First-principles data

Compound	Symmetry	experiment	Theory	Volume [A^3/atom]
Ag2MgSiS4	I-4	-	HSE06+D3	20.9
Ta₂Ge	Pnma	-	DFT-r2SCAN	16.9
In₆WO₁₂	R3̄	-	DFT-r2SCAN	16.0
ZnI	P6₃/mmc	-	HSE06+D3	30.9
Mg₂GeTa₂O₉	R3c	-	DFT-HSE06	10.3
Be₃P₂	Cmmm	-	r²SCANh	13.2
CaC	Immm	-	DFT-r2SCAN	17.4
SiTeSe	C2/m	-	r²SCAN+rVV10	31.6
SbNOF6	R3	-	r²SCAN+rVV10	13.1
Bi₂MoTe₂	Pmm2	-	r²SCAN+rVV10	29.4
Sn₄SbTe₇	P3̄m1	-	vdW-DF-cx	31.3
CeHfO₄	C2/c	-	DFT-r2SCAN	12.8
LiCaPO4	P63	LiCaPO4 (P31c): volume 11.63 Å³/atom (diffraction)	DFT-r2SCAN	11.6
Bi₂SeS₂	Pnma	-	DFT-r2SCAN	27.9
Nb₄C₃S₂	P3̄m1	-	vdW-DF3-opt2	13.5
Zr2FeNiSb2	I-42d	-	DFT-r2SCAN	18.8
TaSe₂	R3̄m	TaSe2 (P63/mmc): volume 21.67 Å³/atom (diffraction)	optB86b-vdW	22.3
defect chalcopyrite HgIn2Te4	I-4	volume 33.81 Å³/atom (diffraction)	r²SCAN+rVV10	35.1
BeCo₂S₄	Fd3̄m	-	DFT-r2SCAN	14.4
ZnSb₂	Pna2₁	-	DFT-r2SCAN	31.2
FeNi₂Pt	P4/mmm	-	DFT-r2SCAN	12.3
Rb₂Mo₃O₉(TeO₃)	R3	-	DFT-r2SCAN	16.4
Pb2In2S5	Cmcm	-	DFT-r2SCAN	24.0
Ba₁₀PtV₆O₂₄	P3̄	-	r²SCAN+U	18.3